1. diamond-cubic Ge (Fd-3m, no. 227): DFT-PBEsol G_VRH 47.71 GPa, Young's modulus E in the Hill approximation 115.7 GPa, C11 114.1 GPa, C12 43.64 GPa, C44 58.45 GPa, Hill-averaged Poisson ratio 0.213 [expt.: shear modulus 54.8 GPa, Young's modulus 133 GPa (polycrystal, 298 K), C11 131.5 GPa (298 K), C12 48.2 GPa (diamond, 298 K), C44 66.7 GPa (300 K), Poisson's ratio 0.207 (isotropic average of measured elastic constants)]
2. zinc-blende GaAs (F-43m, no. 216), under an applied pressure of 2 GPa: GFN1-xTB (tight binding) cell volume per atom 23.3 Å3/atom [expt.: GaAs (F-43m) at ambient pressure: volume 22.59 Å³/atom (diffraction)]
3. delta-TiH2 (Fm-3m, no. 225): DFT-PBE cell volume per atom 7.2 Å3/atom [expt.: volume 7.42 Å³/atom (diffraction)]
4. D022 TiAl3: DFT (r2SCAN) electronic DOS in a window of about ±0.2 eV centered on the Fermi energy 0.405 states/eV per atom, average Fermi velocity 5.039 10⁵ m/s
5. TiWCo6 (P-6m2): DFT-PBE cell volume per atom 11.5 Å3/atom
6. zinc-blende CdSe (F-43m): hybrid DFT (HSE06) computed band-gap energy 1.50 eV [expt.: band gap 1.7 eV (zincblende, 300 K)]
7. zinc-blende ZnSe: SevenNet-l3i5 (machine-learned potential) cell volume per atom 23.6 Å3/atom [expt.: volume 22.55 Å³/atom (diffraction)]
8. Hf3VN4 (P4/mmm): DFT-PBEsol C13 122.6 GPa, C33 582.6 GPa, C44 110.2 GPa, Hill-averaged Poisson ratio 0.269, aggregate compressional wave velocity V_P 6.411 km/s, aggregate shear-wave velocity V_S 3.604 km/s
9. zinc-blende BP (F-43m), +1.6% uniaxial strain along [001]: DFT-PBEsol cell volume per atom 11.7 Å3/atom [expt.: unstrained BP (F-43m): volume 11.68 Å³/atom (diffraction)]
10. hcp Mg, +3% (0001) biaxial strain, out-of-plane dimension fixed: DFT-PBEsol ρ(300 K) 4.5 μΩ-cm [expt.: unstrained Mg (P63/mmc): resistivity 4.46 μΩ cm (298 K, 99.80% pure)]
11. ilmenite-type MgSiO3: DFT (r2SCAN) (remark: doubtful) hole effective mass (harmonic mean over directions) 2.482 m_0
12. Ta2VN3 (P-62m, no. 189): DFT-PBE cell volume per atom 11.0 Å3/atom